DFT results

Fr₂Mn₂BrCl₅ (Amm2, #38), uniaxial strain ε = +0.8% along [100] by DFT (r2SCAN) (remark: not the ground state) → V/N 30.9 A^3/atom
KCoSe₂ (R3m, #160) by HISS+SOC → V/N 21.1 A^3/atom
FeNbF₆ (Fm3̄m, #225) by DFT (r2SCAN) → V/N 16.0 A^3/atom [experiment: FeNbF6 (R-3): volume = 14.92 Å³/atom (diffraction)]
ZrTi₃Zn₂N₂ (Pm, #6) by DFT (PBEsol) → V/N 13.4 A^3/atom
PbSi₇C₂Ge₆ (Imm2, #44) by DFT (PBEsol) → V/N 18.5 A^3/atom
chalcopyrite CuBSe₂, under biaxial strain of -3% in the (100) plane by DFT (r2SCAN) → V/N 16.4 A^3/atom
Ru₂PtCuAl₂ (C2, #5) by DFT (PBEsol) → V/N 13.5 A^3/atom
Rh₅Pb (P2/m, #10) by r²SCAN+rVV10 → V/N 14.9 A^3/atom
CsBeAs (P6̄m2, #187) by DFT (PBEsol) → V/N 25.5 A^3/atom
InGaN₂ (P4̄m2, #115), under biaxial strain of +1% in the (100) plane by GFN1-xTB (tight binding) → V/N 15.0 A^3/atom
B2 ruthenium aluminide (Pm3̄m, #221) by DFT (r2SCAN) → V/N 13.3 A^3/atom [experiment: volume = 13.39 Å³/atom (diffraction)]
Sn₂GeSi₉ (P3m1, #156), uniaxial strain ε = +1.2% along [0001] by SevenNet-l3i5 (machine-learned potential) → V/N 23.2 A^3/atom
zinc cyanamide (R3̄m, #166) by DFT-LDA → V/N 10.1 A^3/atom [experiment: ZnCN2 (I-42d): volume = 13.16 Å³/atom (293 K, diffraction)]
BaCuAs₂ (R3̄m, #166) by N12 → V/N 23.0 A^3/atom
Nb4Si3GeSe4 (I-42m) by r²SCAN+D3(BJ) → V/N 18.4 A^3/atom
V₂NP (P6₃/mmc, #194) by MS-PBEl → V/N 11.0 A^3/atom
Mg6Tl2N (Fm-3m) by hybrid DFT (HSE06) → V/N 19.5 A^3/atom
PdCu₄Bi (F4̄3m, #216) by DFT (r2SCAN) → V/N 14.5 A^3/atom
Pt4S2Se5Te (P3m1) by HSE06+D3(BJ) (remark: doubtful: it relaxed to a cell whose proportions differ from the given one's by over 8%) → V/N 18.9 A^3/atom
CaS2 (Immm) by DFT (r2SCAN) → V/N 23.5 A^3/atom
La₂YScO₆ (P6̄m2, #187) by MACE-MPA-0+D3(BJ) (machine-learned potential) → V/N 19.7 A^3/atom
CsCa₂TaO₅ (Immm, #71) by hybrid DFT (HSE06) → V/N 15.0 A^3/atom
ZnN₆ (C2, #5), under biaxial strain of -1.6% in the (001) plane by DFT (r2SCAN) → V/N 13.8 A^3/atom
MgAgAsO4 (Cmcm) by vdW-DF-cx → V/N 12.2 A^3/atom
Ru₂RhAl₃ (Cmmm, #65) by hybrid DFT (HSE06) → V/N 13.1 A^3/atom
KYS2 (R-3m), -1% biaxial strain in the (11-20) plane by PET-OMAD-S (machine-learned potential) → V/N 24.6 A^3/atom [experiment: unstrained KYS2 (R-3m): volume = 25.54 Å³/atom (293 K, diffraction)]
CaGaH5 (P21), +2% biaxial strain in the (001) plane by SevenNet-l3i5 (machine-learned potential) → V/N 11.1 A^3/atom
NiSc₂SiO₆ (R3̄, #148) by PET-OMat-S (machine-learned potential) → V/N 10.2 A^3/atom
Na₂Mg₂AsBi (P4mm, #99) by DFT (r2SCAN) → V/N 25.7 A^3/atom
YTlGeCl₆ (P312, #149) by DFT (PBEsol) → V/N 30.7 A^3/atom
MgGa₂SiO₆ (I4/m, #87) by DFT (PBEsol) → V/N 9.5 A^3/atom
sodium zirconate (C2/c, #15) by SevenNet-l3i5 (machine-learned potential) → V/N 15.5 A^3/atom